We ran G0W0 with spin-orbit coupling on monoclinic GeP and found that its calculated E_gap is 1.2 eV. Experimentally, it has a band gap of 0.9 eV. When A15 Nb3Si is calculated with DFT (r2SCAN), the calculated E_gap is 0.0 eV. When it is measured, the band gap is 0 eV (a metal, no gap). When Ba4Fe4O11 in No. 1 is calculated with DFT (r2SCAN), the calculated E_gap is 0.8 eV. When KZnBi in No. 187 is calculated with r2SCAN+rVV10 (remark: without spin-orbit coupling), the calculated E_gap is 0.0 eV.